compound & symmetry & system & functional & remark & result & experimental value \\
\hline
Ru4Ge3Si & #146 & - & DFT-r2SCAN & - & theoretical smallest direct gap 0.306 eV & - \\
Ga2AlP3 & Cmc21 & +1.6% biaxial strain in the (100) plane & DFT-PBEsol & - & hole mass (harmonic mean over directions) 0.296 m_e; energy relative to the unstrained cell 5.566 meV/atom; mean in-plane stress, positive in tension 2.820 GPa & - \\
Ti2PtNiSi4 & #6 & - & DFT-PBE & - & formation energy -0.51 eV per atom & - \\
In2PAs & #216 & - & DFT-PBEsol & - & density 5.200 g/cm³; mean distance to the nearest neighbour 2.575 Å; lattice constant a 11.97 Å & - \\
HfSiC2 & P63mc & - & PET-OMAD-S (machine-learned potential) & - & bulk modulus 165 GPa & - \\
Ni & Im-3m & at 4.5 GPa & DFT-r2SCAN & - & magnetic moment 0.64 μB per atom & Ni (bcc, Im-3m): saturation moment per atom = 0.52 μB (film under 3.5 nm thick on GaAs(001)) \\
BAl3As3Sb & #46 & - & DFT-PBEsol & - & density 4.175 g/cm³; mean distance to the nearest neighbour 2.293 Å; lattice constant a 7.869 Å; lattice constant b 7.923 Å; lattice constant c 11.18 Å; mean distance from the B site to its 4 nearest neighbours 2.201 Å & - \\
CoPdSi2 & #123 & - & PET-OMat-S (machine-learned potential) & - & elastic constant C44 17.76 GPa; Poisson's ratio (Hill average) 0.431; longitudinal speed of sound in a polycrystal 5.173 km/s; transverse speed of sound in a polycrystal 1.798 km/s; elastic Debye temperature 262.4 K & - \\
γ-Ca2SiO4 & - & (001) plane strained biaxially by -1.5% & DFT-r2SCAN & - & longest distance from Si to its first shell of neighbours 1.654 Å; strain normal to the (001) plane 1.130 % & - \\
InGaP2 & #156 & - & MACE-MPA-0 (machine-learned potential) & - & formation energy -0.29 eV per atom & - \\
InGaSb2 & P3m1 & - & DFT (LDA) & - & lowest optical phonon at the zone centre (negative if imaginary) 31.82 cm⁻¹ & - \\
B1 BaSe & - & - & DFT (LDA) & - & static dielectric constant 13.4 & static permittivity = 10.7 \\
HfSnO4 & Cmmm & +1% uniaxial strain along [001] & PET-OMat-S (machine-learned potential) & - & lowest optical phonon at the zone centre (negative if imaginary) 89.15 cm⁻¹ & - \\
MnZnS2 & Cm & -0.75% biaxial strain in the (001) plane & PET-OMat-S (machine-learned potential) & - & volume 21.0 Å³ per atom & - \\
CdCl2 & Pbcn & - & HSE06@PBE & - & theoretical band gap 3.83 eV & CdCl2 (R-3m): band gap = 6.4 eV (single crystal, near-normal-incidence reflectance) \\
Be5S4Te & #119 & - & PET-MAD-S 1.6 (machine-learned potential) & - & lowest optical phonon at the zone centre (negative if imaginary) 95.23 cm⁻¹ & - \\
NbMo & #221 & - & PET-OMat-S (machine-learned potential) & - & bulk modulus 211 GPa & - \\
Fe3Co2Pt & P4/mmm & - & revTPSS & - & magnetic moment 2.05 μB per atom & - \\
Ga4P & #215 & - & rSCAN & - & theoretical band gap 0.00 eV & - \\
InGa4AlN6 & #8 & - & DFT (LDA) & - & electron effective mass 0.18 electron masses & - \\
GdAg3Al7 & #167 & - & PBE+U & - & lattice constant a 8.168 Å; lattice constant c 21.25 Å & - \\
ZrTiGe2 & #51 & - & PET-OMat-S (machine-learned potential) & - & shear modulus (Hill average) 39.47 GPa; Young's modulus (Hill average) 105.9 GPa; highest zone-centre vibration of the computed cell 276.9 cm⁻¹; Poisson's ratio (Hill average) 0.341; longitudinal speed of sound in a polycrystal 4.981 km/s; transverse speed of sound in a polycrystal 2.445 km/s & - \\
MnTe & #194 & external pressure of 0.5 GPa & DFT-PBEsol & doubtful & density of states within about 0.2 eV of the Fermi level 0.381 states/eV per atom & - \\
TiSi3O8 & C2 & at 9 GPa & optB88-vdW & - & theoretical band gap 4.07 eV & - \\